Computed values

CdTe / PBEsol / formation energy: -0.38 eV/atom; vs experiment: formation enthalpy -100.5 kJ/mol (zincblende, 298.15 K)
TaTiC2 (R-3m, #166) / PBEsol / formation energy: -0.84 eV/atom
IrNiCoSi6 (Imm2, #44) / r2SCAN+rVV10 / formation energy: -0.46 eV/atom
Ge2Sb2Te5 (Cm, #8) / r2SCAN+rVV10 (remark: doubtful: it includes the strain energy of another functional's geometry) / formation energy: -0.04 eV/atom; vs experiment: Ge2Sb2Te5 (layered tetradymite-like, P-3m1): formation enthalpy -96.16 kJ/mol (298 K, silver-saturated, extrapolated from 455-505 K, EMF of galvanic cells)
Cd4RbAs3 (P4/mmm, #123) / PBE / formation energy: -0.24 eV/atom
ZnMgGeO4 (Imma, #74) / r²SCAN (remark: doubtful: it includes the strain energy of another functional's geometry) / formation energy: -2.13 eV/atom
B3C6P2N (P1) / PBEsol / formation energy: 0.15 eV/atom
PbZn6La2Si3 (P-6m2, #187) / r²SCAN / formation energy: -0.11 eV/atom
Hf3P2S3 (P-62m, #189) / optB88-vdW / formation energy: -1.32 eV/atom
Y3LaO4I4 (I4mm, #107) / PBE+D3(BJ) / formation energy: -2.95 eV/atom
GeBi2Te4 (R3m) / rSCAN (remark: doubtful: it includes the strain energy of another functional's geometry) / formation energy: -0.17 eV/atom; vs experiment: GeBi2Te4 (R-3m): formation enthalpy -149.8 kJ/mol (powder, 298 K, EMF of concentration cells)
ReMoV2S8, two-dimensional crystal / rev-vdW-DF2 / formation energy: -0.95 eV/atom